First-principles data

| Formula | Symmetry | Case | Theory | Remark | Result | expt. |
|---|---|---|---|---|---|---|
| Ge9Si2C5 | Pm, monoclinic | - | PET-MAD-S 1.6 (machine-learned potential) | - | energy of formation 0.6 eV per atom | - |
| α-Mg3Bi2 | P-3m1 | - | PBE+D3(BJ) | - | energy of formation -0.2 eV per atom | formation enthalpy = -36.5 kcal/mol, or -0.317 eV/atom |
| MnSbTe3 | C2/m, monoclinic | - | DFT-PBE | doubtful | density of states within about 0.2 eV of the Fermi level 0.328 states/eV per atom | - |
| Sr2HfTiO6 | Amm2 | -4.5% uniaxial strain along [010], other dimensions held | DFT-PBEsol | - | uniaxial stress, positive in tension -14.64 GPa | - |
| MnFe | P4/mmm, tetragonal | - | AM05 | doubtful | density of states within about 0.2 eV of the Fermi level 1.489 states/eV per atom; mean Fermi velocity 3.273 10⁵ m/s | - |
| Cd3Zn5S8 | P3m1, trigonal | ε_[1-100] = +2%, uniaxial | DFT-r2SCAN | - | energy relative to the unstrained cell 1.818 meV/atom; uniaxial stress, positive in tension 1.406 GPa | - |
| MgZnSnO4 | Imma, orthorhombic | +2% (001) biaxial strain | rigid-ion Morse (force field) | - | energy relative to the unstrained cell 5.265 meV/atom; mean in-plane stress, positive in tension 3.611 GPa | - |
| InAlN2 | R-3m, rhombohedral | +1% (0001) biaxial strain | optB88-vdW | - | calculated smallest direct gap 1.807 eV | Al0.5In0.5N (alloy, wurtzite, P63mc): optical gap = 2.56 eV (film, sputtered on sapphire, degenerate n-type 10^20-10^21 cm-3, Burstein-Moss shifted) |
| B1 caesium iodide | - | -3% (001) biaxial strain | DFT-PBEsol | - | calculated band gap 4.0 eV | unstrained CsI (B2 (CsCl-type), Pm-3m): band gap = 6.3 eV |
| TiCd | P4/nmm | - | DFT-PBE | - | density of states within about 0.2 eV of the Fermi level 0.650 states/eV per atom | - |
| GdPt3 | Pm-3m, cubic | using the GdIr3 cell parameters | DFT (LDA) | - | net moment 1.8 μB per atom | - |
| 15R-carborundum | - | - | GFN1-xTB (tight binding) | - | volume 11 Å³ per atom | SiC (P3m1): volume = 10.34 Å³/atom (diffraction) |
| antimony sulfide bromide | Pnma, orthorhombic | +2.4% (100) biaxial strain | PBE0@PBE | - | calculated smallest direct gap 3.125 eV | unstrained SbSBr (SbSI type, Pnma): band gap = 2.22 eV |
| MgPbAl4O8 | F-43m | on the lattice of MgCdAl4O8 | PBE0@PBE | - | calculated smallest direct gap 4.718 eV | - |
| ZrGeSi4O12 | C2 | - | DFT-PBEsol | - | volume 14 Å³ per atom | - |
| SnO2 | P63/mmc | - | DFT-PBEsol | - | density 2.915 g/cm³; mean distance to the nearest neighbour 1.910 Å; lattice constant a 6.239 Å; lattice constant c 10.19 Å; mean distance from the Sn site to its 4 nearest neighbours 1.910 Å | SnO2 (P42/mnm): density = 6.95 g/cm³ (298 K) |
| yttrium monoaluminate | Cm, monoclinic | - | rSCAN | doubtful: it includes the strain energy of another functional's geometry | energy of formation -3.4 eV per atom | YAlO3 (perovskite, Pnma): formation enthalpy = -3.7589 eV/atom (298 K) |
| SnGe2Si | Cm | -3% uniaxial strain along [100] | PET-OMat-S (machine-learned potential) | - | volume 25 Å³ per atom | - |
| In2SeS | R3m, rhombohedral | under 6 GPa | PBE+D3 | - | volume 25 Å³ per atom | - |
| InGa3Al2N6 | P3m1 | - | rSCAN | - | hole mass (harmonic mean over directions) 0.677 m_e | - |
| Cd3SeTe2 | P-3m1 | - | DFT-PBEsol | - | volume 25 Å³ per atom | - |
| Al2PAs | R3m | - | DFT-PBEsol | - | hole mass (harmonic mean over directions) 0.277 m_e; shear modulus (Hill average) 42.49 GPa; Young's modulus (Hill average) 108.1 GPa; elastic constant C11 144.2 GPa; elastic constant C12 51.21 GPa | - |
| Hf5CB4 | R-3m | - | MACE-MPA-0 (machine-learned potential) | - | volume 14 Å³ per atom | - |
| Ga3AlO6 | Cm, monoclinic | under 3 GPa | DFT-PBEsol | - | volume 10 Å³ per atom | - |
| zinc-blende InSb | F-43m | - | optB88-vdW | - | energy of formation -0.1 eV per atom | formation enthalpy = -30.5 kJ/mol (zincblende, 300 K) |
| PtO2 | - | sheet | DFT (LDA) | - | electron affinity 5.4 eV | - |
| CsCl-type caesium bromide | - | -1.2% (110) biaxial strain | DFT (LDA) | - | calculated band gap 4.6 eV | unstrained CsBr (CsCl type, Pm-3m): band gap = 7.3 eV (mostly low-temperature values) |
| HfZrW2Cr2 | Imm2, orthorhombic | ε_[010] = +1.6%, uniaxial | SevenNet-0 (machine-learned potential) | - | volume 17 Å³ per atom | - |
| rutile hafnium dioxide | P4_2/mnm, tetragonal | - | GW (G₀W₀@PBE) | - | calculated smallest direct gap 5.520 eV | HfO2 (phase not stated): smallest direct gap = 5.9 eV |
| Mo4S5Se3 | P3m1, trigonal | +2% (0001) biaxial strain | rev-vdW-DF2 | - | strain normal to the (0001) plane -0.991 % | - |
| HgMnS2 | P3m1 | - | DFT-PBE | not the ground state | volume 24 Å³ per atom | - |
| Ge3Si5 | P3m1, trigonal | -0.5% (0001) biaxial strain | Tersoff (force field) | - | volume 21 Å³ per atom | - |